optB88-vdW gives SnPbSi6 (space group R3m, No. 160) ((0001)-plane biaxial strain: -0.5%) an average volume per atom of 24.1 A^3/atom. GGA-PBEsol predicts that ZnSnPBi (space group I212121) (remark: without LO-TO splitting) has a highest phonon wavenumber at q = 0 (without LO–TO splitting) of 304 cm^-1. r2SCAN+D3(BJ) predicts that Ga4AlAs5 (space group I-4, No. 82) has a harmonic mean of the directional hole effective masses of 0.152 m_e. PET-OMAD-S (machine-learned potential) predicts that NaLiC2 (space group Imm2, No. 44) ((010)-plane biaxial strain: +3%) has a ΔE vs. the undeformed cell of 3.850 meV/atom and an average in-plane normal stress (+ tensile, − compressive) of 1.316 GPa. GGA-PBE predicts that rock-salt YSb (space group Fm-3m) has an average volume per atom of 30.0 A^3/atom. Experiment gives it a volume of 29.28 Å³/atom (diffraction). DFT-LDA predicts that CaZnGeBi2 (space group P-6m2) has an average volume per atom of 28.9 A^3/atom. GGA-PBE predicts that Fe3Si (space group Pm-3n) has a magnetization M of 1.53 Bohr magnetons per atom. Experiment gives Fe3Si (D0_3, Fm-3m) a saturation moment per atom of 1.27 μB (6.5 K, bulk, prepared at 800 C). GGA-PBE predicts that AlPO4 (space group P63mc) (+2.4% biaxial strain in the (0001) plane, other dimensions held) has an electron band mass of 0.57 m_e. HSE06@PBE gives Ruddlesden-Popper Sr2SnO4 (space group I4/mmm, No. 139) ((001)-plane biaxial strain: +1%) a calculated VBM–CBM gap of 4.36 eV. In the lab, unstrained Sr2SnO4 (Cmce) shows an optical gap of 4.6 eV (roughly, at an unstated temperature, by optical absorption). DFT-LDA predicts that rutile SnO2 (space group P42/mnm, No. 136) (-1% axial strain in the [001] direction) has a ΔE vs. the undeformed cell of 1.229 meV/atom and a tension-positive uniaxial stress of -3.378 GPa. HSE06@PBE predicts that cubic perovskite CsMgF3 ((001)-plane biaxial strain: +0.8%) has a calculated Eg (direct) of 9.060 eV. r²SCAN gives diopside (CaMgSi2O6) ((001)-plane biaxial strain: +2%) a harmonic mean of the directional hole effective masses of 1.899 m_e.